DFT results

* TiCoZnAl in F4̄3m, cubic: r²SCAN+rVV10 calculated E_gap 0.16 eV
* Li₂Sb in P6̄2m, hexagonal: r2SCAN calculated E_gap 0.00 eV
* KICl2 in P4/mmm: HSE06 calculated E_gap 1.98 eV
* RbCrSnSe₄ in Pm, monoclinic: HSE06 calculated E_gap 1.13 eV
* hexagonal Li₂O₂ in P6₃/mmc, hexagonal: HSE06 calculated E_gap 4.68 eV; vs experimental value: optical gap 3.0 eV (powder, 295 K, UV/Vis diffuse reflectance)
* Ba₄Mo₅O₁₅ in P4/m, tetragonal: r2SCAN calculated E_gap 0.00 eV
* CdGa₂I₈ in P3̄, trigonal: HSE06 calculated E_gap 1.97 eV
* LiBeBi in Pnma, orthorhombic: r²SCAN+rVV10 calculated E_gap 0.46 eV
* CaPb2F6 in Immm: HSE06 calculated E_gap 5.78 eV
* SrGeSe₂ in Cc, monoclinic: HSE06 calculated E_gap 2.09 eV
* Hg₄(OH)Cl₃ in Pm, monoclinic: HSE06 calculated E_gap 3.23 eV
* Y20Al19B18 in P-3m1: r2SCAN calculated E_gap 0.00 eV
* perovskite CsCaH3 in Pm-3m: HSE06 calculated E_gap 4.30 eV
* SrCaSi₂P₄ in I4̄, tetragonal: r2SCAN calculated E_gap 1.65 eV
* ferroelectric orthorhombic ZrO₂: HSE06 calculated E_gap 5.50 eV; vs experimental value: ZrO2 (phase not stated): band gap 5.8 eV (indirect)
* LiPdGe₂ in Pbam, orthorhombic: r2SCAN calculated E_gap 0.00 eV